crystal, symmetry, measured, method, mean atomic volume [Å³/atom]
GaReSi, #129, -, DFT (r2SCAN), 14
Ca3Cd4, #139, -, DFT (PBE), 27
BiI6Y, #162, -, DFT (r2SCAN), 48
PSeCl, P21/c, -, HSE06+D3, 26
HfN3Zr2, #166, -, DFT (r2SCAN), 12
B2SZr2, #194, -, r2SCAN+rVV10, 13
cesium lanthanum double tungstate (CsLaW2O8), #126, -, DFT (r2SCAN), 17
CdInRh2, #123, -, DFT (r2SCAN), 16
L12 Cu3Pt, -, -, DFT (r2SCAN), 13
CCaSi2Tc2, #123, -, DFT (PBE), 15
Hf2Zr3Si5, Cmcm, -, DFT (r2SCAN), 17
GeHg3Sr, #107, -, DFT (r2SCAN), 26
pyrite-type nickel disulphide, -, "volume = 15.24 Å³/atom (135 K, diffraction)", DFT (r2SCAN), 15
Be2LaN2, #127, -, DFT (r2SCAN), 12
CaCo2O6Pt, #12, -, DFT (r2SCAN), 12
AlCs2H5, #107, -, DFT (r2SCAN), 21